Calculated properties

wurtzite AlN [P63mc] by PBE => E_form -1.4 eV atom⁻¹ [expt.: formation enthalpy = -76.5 kcal/mol (298 K)]
Pb₂TiFeO₆ [P4/mmm, No. 123] by r²SCAN+rVV10 => E_form -2.0 eV atom⁻¹
monoclinic barium bismuthate [C2/m, No. 12] by AM05 => E_form -1.8 eV atom⁻¹
TiWIrCu [P4mm] by RPBE => E_form -0.1 eV atom⁻¹
BiTaS4 [Cmmm] by AM05 => E_form -0.5 eV atom⁻¹
Pr3CrB5C2 [Cmcm] by PBE => E_form -0.2 eV atom⁻¹
Li₂CoGeO₄ [P2/m, No. 10] by r2SCAN (remark: doubtful: it includes the strain energy of another functional's geometry) => E_form -1.9 eV atom⁻¹
TaNbS₂Te₂ [P3m1, No. 156] by r²SCAN+rVV10 (remark: doubtful: it includes the strain energy of another functional's geometry) => E_form -0.8 eV atom⁻¹
Ba₃MnNb₂O₉ (barium manganese niobate) [P-3m1, No. 164] by PBE+U => E_form -3.2 eV atom⁻¹
Ti₃Sn [Fm-3m, No. 225] by PBEsol => E_form -0.2 eV atom⁻¹
MoSe2, sheet by PBE => E_form -0.6 eV atom⁻¹
Ti2NbGe6 [C222] by PET-OMat-S (machine-learned potential) => E_form -0.4 eV atom⁻¹
Lu₃ZrTe₄ [Pm-3m, No. 221] by r2SCAN => E_form -1.1 eV atom⁻¹
VTa₂MoSi₈ [P4/mmm, No. 123] by r2SCAN (remark: doubtful: it includes the strain energy of another functional's geometry) => E_form -0.4 eV atom⁻¹
CsCrS2 [R-3m] by PBE => E_form -0.8 eV atom⁻¹
InAl5N5As [P3m1] by LDA (remark: doubtful: it includes the strain energy of another functional's geometry) => E_form -1.1 eV atom⁻¹
NbRe₃ [Cmmm, No. 65] by r²SCAN+SOC (remark: doubtful: it includes the strain energy of another functional's geometry) => E_form 0.1 eV atom⁻¹
V₄Fe₄CO [Pmmm, No. 47] by PBEsol (remark: doubtful) => E_form -0.3 eV atom⁻¹
Sn₃Ge₃N₈ [Pm, No. 6] by LDA (remark: doubtful: it includes the strain energy of another functional's geometry) => E_form -0.2 eV atom⁻¹
Ba3Zr2SnO9 [Cmmm] by PBE => E_form -2.9 eV atom⁻¹
TiCo6Ge6 [P6/mmm] by PBE => E_form -0.3 eV atom⁻¹
WMoSe₄, two-dimensional (2D) nanosheet by r2SCAN (remark: doubtful: it includes the strain energy of another functional's geometry) => E_form -0.6 eV atom⁻¹
Pb3SSe2 [P-3m1] by SCAN (remark: doubtful: it includes the strain energy of another functional's geometry) => E_form -0.6 eV atom⁻¹
Ir₃Pb [Pm-3m, No. 221] by PBEsol => E_form 0.5 eV atom⁻¹
ScTiFeCo₃ [P6₃/mmc, No. 194] by PBE => E_form -0.3 eV atom⁻¹
YScO₃ (yttrium scandate) [P3m1, No. 156] by r2SCAN (remark: doubtful: it includes the strain energy of another functional's geometry) => E_form -3.8 eV atom⁻¹
LiMgCrF6 [P321] by PBE+U => E_form -3.4 eV atom⁻¹
Sc₂InAl₂N₅ [R3m, No. 160] by r2SCAN => E_form -1.3 eV atom⁻¹
Mn₂AlGa₂ [Cmmm, No. 65] by r2SCAN (remark: doubtful: it includes the strain energy of another functional's geometry) => E_form -0.1 eV atom⁻¹
TiSi₄C₅ [R3m, No. 160] by SevenNet-0 (machine-learned potential) => E_form -0.3 eV atom⁻¹
forsterite (magnesium orthosilicate) by PBEsol => E_form -2.9 eV atom⁻¹ [expt.: formation enthalpy = -2177 kJ/mol, or -3.223 eV/atom (298 K, Kubaschewski's thermochemical tables)]
In2TeS [Ama2] by MACE-MPA-0 (machine-learned potential) => E_form -0.4 eV atom⁻¹